Computed values

rev-vdW-DF2 gives rhombohedral NbSTe (space group R3m) an average volume per atom of 23.6 A^3/atom.
r²SCAN predicts that CsMgBr3 (space group R-3m) has an average volume per atom of 32.5 A^3/atom.
PET-MAD-S 1.6 (machine-learned potential) gives rhombohedral In3GaSbP3 (space group R3m) an average volume per atom of 26.4 A^3/atom.
PBEsol predicts that CaCu5-type SrPt5 has an average volume per atom of 18.3 A^3/atom. In experiments on it, the volume is 18.35 Å³/atom (diffraction).
rev-vdW-DF2 gives tetragonal HfZrN2 (space group I41/amd) an average volume per atom of 11.7 A^3/atom.
PET-MAD-S 1.6 (machine-learned potential) gives MgCd3S2Se2 (space group Cm) an average volume per atom of 26.3 A^3/atom.
SevenNet-l3i5 (machine-learned potential) predicts that VTaO4 (space group I-4m2) has an average volume per atom of 12.8 A^3/atom.
LDA gives hexagonal LuAuGe (space group P63mc) an average volume per atom of 19.0 A^3/atom. Experiment gives it a volume of 19.68 Å³/atom (diffraction).
PBE gives Ba2RuSnO6 (space group Fm-3m) an average volume per atom of 14.1 A^3/atom.
WC gives fcc gold an average volume per atom of 17.4 A^3/atom. In the lab, Au (Fm-3m) shows a volume of 16.88 Å³/atom (293 K, diffraction).
PBE+D3(BJ) gives monoclinic Zr3TaTe8 (space group P2/m) an average volume per atom of 27.2 A^3/atom.
vdW-DF-cx predicts that Be2Si2AsP3 (space group Pm) has an average volume per atom of 17.3 A^3/atom.